Simulation summary

Formula; Space group; System; Method; Remark; Result; experiment
ZnO; P42/mnm; (100) surface, 11.0 Å film; DFT (PBEsol); -; surface formation energy 0.68 J/m²; -
HfSnTe4; I-4; under -1.2% of biaxial strain in the (001) plane; hybrid DFT (HSE06); -; "computed maximum gap around the Fermi energy 0.782 eV; computed HOMO-LUMO gap 0.782 eV"; -
Ni3Pd; No. 47; -; DFT (PBEsol); -; average volume per atom 11.5 Å³/atom; -
Hf3S5Te; -; neutral Hf vacancy (VHf) (6-fold site) in a sheet, 27-site supercell; DFT (PBE); doubtful: a reported test of magnetic order or of stability may not show what is said of it; largest host-atom relaxation distance 1.094 Å; -
Mo3SnTe8; Pm; sheet, 2 layers; r2SCAN+rVV10; -; computed energy gap 0.00 eV; -
ordered SnS1.25Se0.75; No. 160; neutral S-on-Sn antisite (SSn) (next to 3 S and 3 Se), 24-site supercell; DFT-LDA; -; "computed maximum gap around the Fermi energy 0.542 eV; computed HOMO-LUMO gap 0.542 eV"; undoped SnS1.25Se0.75 (alloy, P-3m1): optical gap = 1.71 eV (300 K, piezoreflectance)
Co6TaTi; No. 123; Zr at the Ta position (ZrTa), 1/4 substitution; DFT (PBE); -; DOS within ~0.4 eV of EF 1.191 states/eV per atom; -
ferrous chloride (FeCl2); No. 166; two-dimensional crystal, 4-layer; DFT (PBE); -; "DOS within ~0.2 eV of EF 0.848 states/eV per atom; spin polarization ratio near the Fermi energy -100 %; highest spin magnetic moment among all atomic sites 3.409 μB"; -